Fe2SiP (space group Pmc21)
functional: GGA-PBE
remark: doubtful: it includes the strain energy of another functional's geometry
enthalpy of formation: -0.46 eV atom⁻¹

Ag2AlInTe4 (space group P2221), 2 + 2 superlattice
functional: DFT-LDA
electron effective mass m*: 0.06 m_0

ordered Mo0.5W0.5Re3 (space group P-6m2), (1,1) superlattice
functional: GGA-PBEsol
DOS within ~0.4 eV of E_F: 0.979 states/eV per atom

MoS2, sheet, two layers, turned 180°, S over S
functional: r2SCAN+rVV10
E_vac − E_CBM: 4.23 eV

GeBi2Te4, sheet, two layers, parallel, Te over Te
functional: rev-vdW-DF2
ionization energy: 5.27 eV

SnNi3 (space group Pmmn)
functional: DFT-LDA
calculated E_gap: 0.00 eV
experiment: SnNi3 (P63/mmc): band gap 0 eV (metallic, no gap)

tantalum disulfide, atomically thin sheet
functional: GGA-PBEsol
DOS within ~0.2 eV of E_F: 0.742 states/eV per atom

germanium carbide, atomically thin sheet, bilayer, parallel stacking, C above a hollow site
functional: HSE06 hybrid DFT
remark: doubtful
ionization energy: 5.39 eV